Calculated properties

At the DFT (PBEsol) level, CrTaO4 (space group Pmn21) (spins alternating (001) planes) shows a maximum spin magnetic moment on a single atom of 2.091 μ_B and an energy relative to the FM-initialized state of -2.24 meV per Cr atom.

According to DFT-LDA, trigonal CrPCl (space group P3m1) (cell parameters taken from CrAsCl) has a maximum spin magnetic moment on a single atom of 2.269 μ_B.

According to HSE03, cubic MgMn2Se4 (space group Fd-3m) (ferromagnetic) has a maximum spin magnetic moment on a single atom of 2.233 μ_B.

According to PBE+U, rutile-type NiF2 has a maximum spin magnetic moment on a single atom of 1.810 μ_B. When it is measured, the ordered moment is 2 μB (tetragonal, for Ni, 23 K).

According to DFT (PBE), trigonal Mo2ReS6 (space group P3m1) (P = 2 GPa) (remark: doubtful) has a maximum spin magnetic moment on a single atom of 0.000 μ_B.

At the DFT (PBE) level, tetragonal Sr2RuNbO6 (space group P4/mcc) shows a maximum spin magnetic moment on a single atom of 0.464 μ_B.

At the PBE+U level, KMnAs3O9 (space group P-6c2) shows a maximum spin magnetic moment on a single atom of 4.620 μ_B.

At the DFT (PBE) level, cubic perovskite TlMnF3 shows a maximum spin magnetic moment on a single atom of 4.408 μ_B. In experiments on it, the ordered moment is 4.9 μB (cubic perovskite, for Mn, 4.2 K, neutron diffraction).

At the HSE06 hybrid DFT level, colquiriite-type LiCaCrF6 shows a maximum spin magnetic moment on a single atom of 2.876 μ_B.

At the WC level, BaMoP2O8 (space group C2/m) shows a maximum spin magnetic moment on a single atom of 1.338 μ_B. In the lab, it shows an ordered moment of 1.42 μB (for Mo, with a calculated covalent form factor, at 1.5 K, by neutron diffraction, on a powder).

According to DFT (PBE), cubic Mn8Fe4B (space group Fd-3m) has a maximum spin magnetic moment on a single atom of 2.620 μ_B.

At the DFT (PBE) level, rhombohedral Lu4Co7Ni3Ga4 (space group R-3m) shows a maximum spin magnetic moment on a single atom of 1.360 μ_B.

At the HSE06 hybrid DFT level, orthorhombic Nb3VO8 (space group Cmmm) (-1% [010] uniaxial strain) (remark: not the ground state; doubtful: the result may have an error that comes from the set-up or the analysis) shows a maximum spin magnetic moment on a single atom of 1.848 μ_B.

At the PBE+D2 level, tetragonal CdMnSb2 (space group P4/nmm) shows a maximum spin magnetic moment on a single atom of 3.354 μ_B.

At the mBJ level, monoclinic HfVO4 (space group Cm) shows a maximum spin magnetic moment on a single atom of 0.908 μ_B.

According to DFT (PBE), a sheet of CrGeTe3 (biaxially strained in plane by -1.2%) has a maximum spin magnetic moment on a single atom of 2.953 μ_B.

According to LAK, tetragonal CrN (space group I4/mmm) has a maximum spin magnetic moment on a single atom of 2.659 μ_B. When CrN (NaCl type) is measured, the ordered moment is 2.4 μB (for Cr, low temperature, neutron diffraction).

According to r²SCAN0, FeVO4 (space group Cmcm) (remark: not the ground state) has a maximum spin magnetic moment on a single atom of 4.312 μ_B. As measured, FeVO4 (P-1) has an ordered moment of 4.51 μB (for Fe, the largest of three sites, along the ellipse's major axis, at 2 K, by neutron diffraction).

According to DFT (PBE), hexagonal LaNiP (space group P6_3/mmc) has a maximum spin magnetic moment on a single atom of 0.000 μ_B.

According to DFT (PBEsol), orthorhombic Ba2CoSe2O6Cl2 (space group Pnnm) (-1% [010] uniaxial strain) has a maximum spin magnetic moment on a single atom of 2.540 μ_B, a strain-induced change in total energy of 0.216 meV/atom and a stress along the uniaxial loading direction (positive for tension) of -0.325 GPa.

At the DFT (PBEsol) level, trigonal CoZnO2 (space group P3m1) ((0001) biaxial strain, ε = -1.2%) shows a maximum spin magnetic moment on a single atom of 2.499 μ_B, a strain-induced change in total energy of 2.063 meV/atom and a mean in-plane stress (negative in compression) of -2.117 GPa.

According to DFT (PBE), monoclinic FeNiO2 (space group C2/m) has a maximum spin magnetic moment on a single atom of 3.344 μ_B.

According to HSE06 hybrid DFT, tetragonal TiVO4 (space group I-4m2) (uniaxially strained by +3.6% along [001], zero transverse strain) has a maximum spin magnetic moment on a single atom of 0.921 μ_B.

According to DFT-LDA, rhombohedral TiVO3 (space group R3c) has a maximum spin magnetic moment on a single atom of 1.337 μ_B.